DFT results

DFT (LDA) predicts that trigonal Se (space group P3221) (+2.4% biaxial strain in the (0001) plane) has an electron effective mass m* of 0.12 m₀.
SCAN gives Hf5CoSn3 (space group P63/mcm) (remark: doubtful: it includes the strain energy of another functional's geometry) an E_f of -0.46 eV/atom.
DFT-PBEsol predicts that Bi2P2Te3 (space group R-3m) has a theoretical band gap E_g of 0.00 eV.
HSE06@PBE predicts that double perovskite Cs2NaLaCl6 has a theoretical E_g (direct) of 6.697 eV.
DFT-r2SCAN predicts that BaPbTi2O6 (space group P4mm, No. 99) has a theoretical band gap E_g of 2.17 eV.
DFT-PBE gives KLi6BiO6 (space group R-3m) (+0.5% uniaxial strain along [1-100]) a reciprocal of the direction-averaged inverse hole effective mass of 1.734 m₀, a strain-induced change in total energy of 0.056 meV/atom and a tension-positive uniaxial stress of 0.491 GPa.
MACE-MPA-0 (machine-learned potential) predicts that Sc6MgCdC2 (space group Fm-3m, No. 225) (+3% (001) biaxial strain) has a strain-induced change in total energy of 16.09 meV/atom and a mean in-plane stress (negative in compression) of 4.254 GPa.
DFT-PBEsol predicts that NaAgClBr (space group R3m, No. 160) has a static dielectric constant κ of 9.1.
When SiO2 (P6222) is measured, the volume is 13.23 Å³/atom (diffraction). LAK predicts that SiO2 (space group P6222) has a cell volume per atom of 13.6 Å^3/atom.
DFT-PBEsol gives IrCo2 (space group P-3m1, No. 164) (under biaxial strain of +1.6% in the (0001) plane, other dimensions fixed) an average nearest-neighbor distance of 2.481 Å, a shortest Ir–X distance (X in the first shell) of 2.572 Å and a longest Ir–X distance (X = first-shell neighbor) of 2.737 Å.
DFT (LDA) gives Sr2BiTaO6 (space group R-3, No. 148) a cell volume per atom of 14.4 Å^3/atom.
DFT-PBEsol predicts that VZr2TaSi4 (space group Pmmm, No. 47) has a density of states within about 0.2 eV of the Fermi energy of 0.493 states/eV per atom.